Computed values

GGA-PBEsol gives alpha-Ti (P63/mmc) (-0.8% biaxial strain in the (0001) plane) a lowest q = 0 optical phonon frequency ν_opt (minus sign if imaginary) of 125.1 cm^-1, a basal-plane resistivity due to electron-phonon scattering at 300 K of 46.92 μΩ-cm, a 300 K lattice-scattering resistivity along c of 43.56 μΩ-cm, a total EPC strength λ of 0.558 and an electron mean free path at 300 K of 2.829 nm. In experiments on unstrained Ti (P63/mmc), the resistivity is 45.35 μΩ cm (single crystal, in the basal plane, 273 K) and the resistivity is 48 μΩ cm (single crystal, along c, 273 K). In experiments on unstrained Ti (hcp, P63/mmc), the electron–phonon coupling constant is 0.38.

HSE06@PBE gives Li4ClF3 (Pm-3m) a calculated band-gap energy of 9.30 eV.